Computed values

K2Zn(CN)4 in Fd-3m | PBE0 | elastic constant C33 25.2 GPa | elastic constant C44 4.0 GPa | elastic constant C66 4.0 GPa
AlLa in Cmcm, no. 63 | r2SCAN meta-GGA | lattice constant a 9.471 Å | lattice constant b 7.791 Å | lattice constant c 5.770 Å
EuK₂GeSe₅ in P2₁/c, no. 14 | r2SCAN0 | calculated least direct gap 3.01 eV [measured: band gap 1.84 eV (monoclinic)]
KH3Se2O6 in Pbcn | LAK | energy of formation -1.12 eV per atom [measured: formation enthalpy -1329.1 kJ/mol (polycrystal, 298.15 K, solution calorimetry)]
Eu3Sb4S9 in Pnma | revPBE+D3 | lattice constant a 16.002 Å | lattice constant b 3.950 Å | lattice constant c 23.026 Å [measured: a = 16.495, b = 4.031, c = 23.843 Å (diffraction, on the paper's own axes)]
D019 Mn₃Ge | DFT (PBEsol) | lattice constant a 5.080 Å | lattice constant c 4.138 Å [measured: a = 5.347 Å (D0_19, composition Mn3.4Ge)]
Ru₂USi₂ in I4/mmm, no. 139 | HSE06, corrected for spin-orbit coupling | energy of formation -1.08 eV per atom
δ-TiN | r2SCAN meta-GGA | lattice constant a 4.232 Å [measured: a = 4.244 Å]